PBEsol predicts that Ga5N3As2 in No. 5 has a V/N of 15.1 Å3/atom.
EAM (force field) predicts that L10 FePt has a V/N of 12.8 Å3/atom. As measured, it has a volume of 13.80 Å³/atom (diffraction).
mBEEF predicts that HfBi in P213 has a V/N of 23.1 Å3/atom.
HSE06 gives Zr4Pt2NiPd in No. 6 a V/N of 18.4 Å3/atom.
B1WC gives Rb3CoH6 in No. 225 a V/N of 14.8 Å3/atom.
OFR2 predicts that ScPt3Ge in No. 99 has a V/N of 17.9 Å3/atom.
SevenNet-l3i5 (machine-learned potential) predicts that MgAg5P in No. 123 has a V/N of 18.6 Å3/atom.
r²SCAN gives CuSiF6 in No. 163 a V/N of 10.5 Å3/atom.
SevenNet-0 (machine-learned potential) predicts that Ti6O in P-31c (+2.4% biaxial strain in the (10-10) plane) has a V/N of 15.5 Å3/atom. In experiments on unstrained Ti6O (P-31c), the volume is 15.49 Å³/atom (diffraction).
r2SCAN+D3(BJ) predicts that Nb7Mo in No. 123 (ε_biax = -1.5% in the (110) plane) has a V/N of 17.2 Å3/atom.
BLYP+D3 gives NaLiZnS2 in No. 156 a V/N of 18.2 Å3/atom.
PBEsol gives VRhCoIr in No. 47 (ε_biax = +1.6% in the (001) plane) a V/N of 12.8 Å3/atom.
MACE-MPA-0 (machine-learned potential) predicts that PbHfSiO5 in C2/c has a V/N of 14.1 Å3/atom.
HSE06 gives Al3Si5N9O in No. 57 a V/N of 10.2 Å3/atom.
r²SCAN predicts that LiMnIrO6 in No. 163 (remark: doubtful) has a V/N of 10.6 Å3/atom.
WC gives LiIBr2 in P63/mmc a V/N of 30.8 Å3/atom.
MACE-MPA-0 (machine-learned potential) predicts that In4Bi in No. 164 has a V/N of 28.8 Å3/atom.
HSE06 gives YScO3 in No. 31 a V/N of 11.6 Å3/atom.
rev-vdW-DF2 gives MoTiS2Te2 in P-6m2 a V/N of 21.6 Å3/atom.
LDA predicts that In2CS in No. 122 has a V/N of 19.7 Å3/atom.
PBEsol gives Ge3Sn3Se4Te2 in No. 12 a V/N of 25.7 Å3/atom.
MACE-MPA-0 (machine-learned potential) predicts that FeCoPtPd in No. 47 has a V/N of 13.8 Å3/atom.
PBEsol predicts that NbMoPt6 in No. 123 (ε_biax = -1.5% in the (001) plane) has a V/N of 15.1 Å3/atom.
PBEsol predicts that AgAlPbTe4 in No. 82 has a V/N of 32.5 Å3/atom.